HSE06 run on ScV4Ru5 [P4/mmm], (110) surface, 8.5 Å film (remark: doubtful: it includes the strain energy of another functional's geometry) finished: surface energy per unit area = 2.26 J/m^2
r²SCAN run on Zr₆MoAg [No. 12], W substitutional on Mo, 1 in 4 finished: substitution energy E_sub = 0.45 eV
WC run on PdBi₂MnO₆ [No. 146], Fe substitutional on Mn, 1 in 4 (remark: not the ground state; doubtful: the moment doesn't fit the electron count, so bands are partly filled on this k-mesh) finished: net spin magnetisation per cell = 10.33 μ_B, largest atomic spin magnetic moment = 3.214 μ_B
LDA run on UMn₄P₂ [No. 136], (001)-oriented surface, 8.9 Å film (remark: doubtful) finished: density of states within about 0.2 eV of the Fermi energy = 1.688 states/eV per atom
r²SCAN run on Sr₂PbGe₂ [No. 65] finished: unit-cell edge length a = 4.040 Å, b lattice parameter = 15.39 Å, length of lattice vector c = 4.668 Å; vs measured: a = 4.024, b = 15.423, c = 4.633 Å (single crystal, single-crystal XRD, on the paper's own axes)
r²SCAN run on VPt3 [Pm-3m], Mn substituting for V, 1 in 8 finished: density of states within about 0.4 eV of the Fermi energy = 0.855 states/eV per atom, spin polarization ratio near the Fermi energy = 50.65 %, net spin magnetisation per cell = 13.99 μ_B, largest atomic spin magnetic moment = 4.246 μ_B
PBEsol run on LaYbO3 [Pnma], neutral Li interstitial, 40-atom cell (remark: doubtful) finished: density of states within about 0.4 eV of the Fermi energy = 2.723 states/eV per atom
r²SCAN run on CaCu₂Al [No. 194], (101̄0)-oriented surface, 7.3 Å film finished: mean distance to the closest neighbouring atom = 2.589 Å, distance between the top and bottom atomic planes of the slab = 5.634 Å, minimum nearest-neighbour distance = 2.460 Å
HSE03 run on CaZn4Si3 [P4/mmm] finished: density of states within about 0.4 eV of the Fermi energy = 0.157 states/eV per atom
r²SCAN run on RuNi₂Cu [No. 123], (110)-oriented surface, 3.6 Å film finished: mean distance to the closest neighbouring atom = 2.403 Å, distance between the top and bottom atomic planes of the slab = 1.872 Å, minimum nearest-neighbour distance = 2.373 Å
r²SCAN run on Ge₄Sn₄Se₃STe₄ [No. 6] (remark: doubtful: it includes the strain energy of another functional's geometry) finished: excess enthalpy over a mechanical mixture of R3m GeSnSTe and R3m GeSnSeTe = 0.954 meV/atom
MACE-MPA-0 (machine-learned potential) run on La₃IrNi₂Sn₃ [No. 189], (101̄0)-oriented surface, 6.4 Å film finished: surface energy per unit area = 1.00 J/m^2